DFT results

Calculations on CsRbLi2Se2 (space group P4mm) with DFT-r2SCAN yield a lowest zone-center optical phonon frequency (negative if imaginary) of 59.43 1/cm, a mean electronic dielectric constant ε∞ of 3.896 and a polarization-averaged long-wavelength refractive index of 1.974.

With PBEsol+D3(BJ), we obtain for Ba2CuAuO4 (space group P4/mmm) (remark: doubtful: it includes the strain energy of another functional's geometry) a formation energy per atom of -1.69 eV per atom.

Calculations on InGa3Al2P6 (space group Cm, #8) with DFT-HSE06 yield an atomic volume of 21.3 A^3/atom.

Calculations on ordered Ba0.25Ca0.75Si2 (space group R32, #155) with PET-MAD-S 1.6 (machine-learned potential) yield a lowest zone-center optical phonon frequency (negative if imaginary) of 66.24 1/cm.

With TASK, we obtain for ordered Rb0.5K0.5CaAs (space group P4mm, #99) a theoretical Eg^dir of 3.236 eV.

Calculations on ordered In0.4Ga0.2Al0.4N (space group I-4m2, #119) with DFT-PBEsol yield a mh* (harmonic average over directions) of 0.339 m₀, a G_VRH of 81.34 GPa, a polycrystalline Young's modulus (Hill) of 210.4 GPa, an elastic tensor component C11 of 307.8 GPa and an elastic tensor component C12 of 63.29 GPa.

With HSE06+D3, we obtain for C5N4 (space group R3c, #161) (at 1.5 GPa) a lowest zone-center optical phonon frequency (negative if imaginary) of 67.42 1/cm.

Calculations on MgNi2AsP (space group Fmm2, #42) with DFT-PBEsol yield a density of 5.824 g/cm³, a mean distance to the closest neighbouring atom of 2.371 Å, a mean separation ⟨d⟩ between phosphorus and its 5 closest neighbors of 2.232 Å and a mean separation ⟨d⟩ between arsenic and its 5 closest neighbors of 2.328 Å.

Calculations on ordered Mg1.75Zn0.25Ge (space group P-43m, #215) with DFT-HSE06 yield a lowest zone-center optical phonon frequency (negative if imaginary) of 95.12 1/cm.

Calculations on Ta3Rh (space group Fm-3m) with DFT-PBEsol (remark: without LO-TO splitting) yield a highest optical phonon frequency at Γ of 189 1/cm.

With rVV10, we obtain for Zr2TiSe3Te3 (space group P3m1) a cell parameter a of 3.845 Å, a length of lattice vector c of 19.39 Å, a density of 5.685 g/cm³ and a mean distance to the closest neighbouring atom of 2.773 Å.

With DFT-PBEsol, we obtain for MnAl (space group P4/mmm, #123) (at 5 GPa) (remark: without LO-TO splitting) a highest optical phonon frequency at Γ of 367 1/cm.

With HLE16, we obtain for BaMgAg2V2O8 (space group P-3) (+2.25% uniaxial strain along [1-100], other dimensions held) a theoretical Eg^dir of 3.470 eV.

With DFT-r2SCAN, we obtain for CoPtGe (space group F-43m, #216) (lattice parameters set to RhPtGe values) a density of states N(E) averaged over approximately EF ± 0.2 eV of 0.789 states/eV per atom, an average Fermi velocity of 4.642 10⁵ m/s, a spin polarization ratio near the Fermi energy of -42.35 % and a max. atomic spin moment ms of 1.342 Bohr magnetons.

Calculations on MoIr3Al2 (space group P4/mmm, #123) with DFT-HSE06 yield a density of states N(E) averaged over approximately EF ± 0.4 eV of 0.188 states/eV per atom.

Calculations on Cs2HgI (space group Cmcm, #63) with r²SCAN+SOC (remark: doubtful) yield a density of states N(E) averaged over approximately EF ± 0.2 eV of 0.425 states/eV per atom.

With DFT-HSE06, we obtain for ordered Mg0.25Zn0.75Te (space group Amm2, #38) a theoretical Eg^dir of 2.356 eV. As measured, Mg0.25Zn0.75Te (alloy, F-43m) has a band gap of 2.4 eV (UV-vis-NIR transmittance).

Calculations on BaBO3 (space group P1) with DFT-PBEsol yield a lowest zone-center optical phonon frequency (negative if imaginary) of 51.91 1/cm, a mean electronic dielectric constant ε∞ of 2.987 and a polarization-averaged long-wavelength refractive index of 1.728.

With PET-MAD-S 1.6 (machine-learned potential), we obtain for NaTaN2 (space group I-42d, #122) (remark: without LO-TO splitting) a highest optical phonon frequency at Γ of 882 1/cm.

Calculations on Sc2SnS (space group R-3m, #166) with DFT-r2SCAN yield a formation energy per atom of -1.36 eV per atom.

Calculations on CdCN2 (space group I-42d) (-1.5% biaxial strain in the (100) plane) with HISS yield a theoretical Eg of 4.48 eV.

Calculations on InYAuAg (space group F-43m) with DFT-PBEsol yield a density of states N(E) averaged over approximately EF ± 0.2 eV of 0.364 states/eV per atom, a G_VRH of 27.93 GPa, a polycrystalline Young's modulus (Hill) of 76.58 GPa, an elastic tensor component C11 of 116.6 GPa, an elastic tensor component C12 of 89.90 GPa and an elastic tensor component C44 of 45.61 GPa.

Calculations on ordered MnHgS0.5Te1.5 (space group R3m, #160) with DFT-PBEsol yield a density of states N(E) averaged over approximately EF ± 0.2 eV of 0.209 states/eV per atom, a spin polarization ratio near the Fermi energy of -19.72 % and a max. atomic spin moment ms of 4.183 Bohr magnetons.

Calculations on Ag2SI4 (space group I4/m, #87) with DFT-r2SCAN yield a formation energy per atom of -0.19 eV per atom.